Calculated properties

Al2Te5 (Cmc21), +2% biaxial strain in the (001) plane by LDA → V/N 31.9 Å³ per atom
LaTaO4 (Cmc21) by SevenNet-0+D3(BJ) (machine-learned potential) → V/N 13.7 Å³ per atom [expt.: volume = 13.72 Å³/atom (diffraction)]
Y3AuZn2 (P-3m1, trigonal) by r2SCAN → lattice parameter a 5.047 Å, unit-cell edge length c 6.194 Å, mass per unit volume 7.224 g cm⁻³, mean NN distance 3.037 Å
CdSnAsSb (R3m, rhombohedral), [0001] axis strained uniaxially by +1.5% by r2SCAN (remark: without LO-TO splitting) → maximum zone-center phonon frequency (no LO-TO splitting) 224 1/cm
Nb3Co (Fm-3m, cubic) by LDA → C44 71.65 GPa, ν (Hill average) 0.327, polycrystalline P-wave velocity 5.944 km s⁻¹, shear sound speed (polycrystalline) 3.011 km s⁻¹, Debye temperature from elastic wave velocities 405.8 K
B2NP (I-42d, tetragonal) by r²SCAN-L (remark: doubtful) → effective mass of electrons 0.37 m_e
VPdGe (P-62m, hexagonal) by r2SCAN (remark: not the ground state) → net spin moment 0.66 μ_B/atom
Pb2SnS2Se (P3m1, trigonal) by PET-OMat-S (machine-learned potential) → C44 27.17 GPa, ν (Hill average) 0.292, polycrystalline P-wave velocity 3.170 km s⁻¹, shear sound speed (polycrystalline) 1.717 km s⁻¹, Debye temperature from elastic wave velocities 189.3 K
NaRbBi2Te4 (C2, monoclinic) by r2SCAN → average of the 5 shortest interatomic distances from the Te site 3.322 Å
Ti4PdAu (Cmmm) by r2SCAN → density of states within about 0.2 eV of the Fermi energy 0.544 states/eV per atom
ZrTaRu2 (Fm-3m, cubic) by HSE06 → formation energy from the elements -0.65 eV/atom
Sr2MnTeO6 (I4/m) by HSE06 (remark: not the ground state) → V/N 13.0 Å³ per atom
SrCa2F6 (P-31m, trigonal), (0001) biaxial strain, ε_∥ = +1.6%, ε_⊥ = 0 by r2SCAN → strain energy E_s 4.114 meV/atom, mean in-plane stress (negative in compression) 2.373 GPa
Cu2ZnSnS2Se2 (C2, monoclinic) by SCAN+rVV10 → formation energy from the elements -0.49 eV/atom
Cd2GeO4 (I-42m, tetragonal) by AM05 → V/N 16.3 Å³ per atom [expt.: Cd2GeO4 (Pnma): volume = 13.54 Å³/atom (diffraction)]
zinc-blende InP (F-43m), -1% biaxial strain in the (110) plane by CHGNet 0.3.0 (machine-learned potential) → minimum optical phonon frequency ω_min at the Γ point (imaginary modes negative) 179.6 1/cm
Ga4CO4 (I-4, tetragonal) by PBEsol → low-frequency dielectric constant 8.3
HfTiPd6Zn4 (I4/mmm, tetragonal) by HSE06 → formation energy from the elements -0.70 eV/atom
In2Au2Sn (P-3m1, trigonal) by r2SCAN → direction-averaged Drude plasma frequency 8.104 eV, in-plane Drude plasma frequency 8.337 eV, ħω_p,c 7.618 eV, orientation-averaged ρλ product 9.452 10⁻¹⁶ Ω m², in-plane ρ_0 × λ (⊥ c) 8.964 10⁻¹⁶ Ω m², ρλ along the c-axis 10.61 10⁻¹⁶ Ω m²
ordered MgSe0.6Te0.4 (R3m, rhombohedral) by LDA → calculated band gap E_g 1.48 eV
beta-Ga2Se3 (Cc, monoclinic), (010) in-plane biaxial strain of +4.5% by r2SCAN → V/N 27.0 Å³ per atom [expt.: unstrained Ga2Se3 (Cc): volume = 24.56 Å³/atom (diffraction)]
LaCr2Si2C (P4/mmm, tetragonal), [001] axis strained uniaxially by -1% by r2SCAN → V/N 14.4 Å³ per atom
Ti2Pt2GeSi (R3m, rhombohedral) by rSCAN → formation energy from the elements -1.00 eV/atom
Zn3S2Se (Imm2, orthorhombic) by r2SCAN → V/N 20.6 Å³ per atom
Li2O (P42/mnm, tetragonal), (110) in-plane biaxial strain of -1.2% by HSE06+BSE → E_B of the lowest-lying direct exciton 0.674 eV, photon energy of the first optically allowed exciton resonance 4.612 eV, real part of the complex refractive index at 589 nm with excitonic effects 1.847 [expt.: unstrained Li2O (antifluorite (C1), Fm-3m): refractive index = 1.644 (at 589 nm)]
FeNi5Ga2 (I4/mmm, tetragonal) by HSEsol (remark: doubtful: it relaxed to a cell whose proportions differ from the given one's by over 8%) → net spin moment 0.77 μ_B/atom
Y3Sc2Ga2N7 (I4/mmm) by HSE06 → calculated band gap E_g 1.21 eV
LaTi2Zn (P4/mmm) by HSE06 (remark: doubtful) → density of states within about 0.2 eV of the Fermi energy 0.586 states/eV per atom
AgLiHgSiTe4 (I-4, tetragonal) by r2SCAN (remark: doubtful) → directionally averaged hole effective mass (harmonic mean) 0.297 m_e
Ti2VGeSi5 (C2, monoclinic) by LDA → V/N 13.4 Å³ per atom
ordered Ba0.5Ca0.5Si2 (I-4m2, tetragonal) by LDA → V/N 21.8 Å³ per atom
Ba2In2O5 (P4/mmm, tetragonal) by LDA → formation energy from the elements -2.39 eV/atom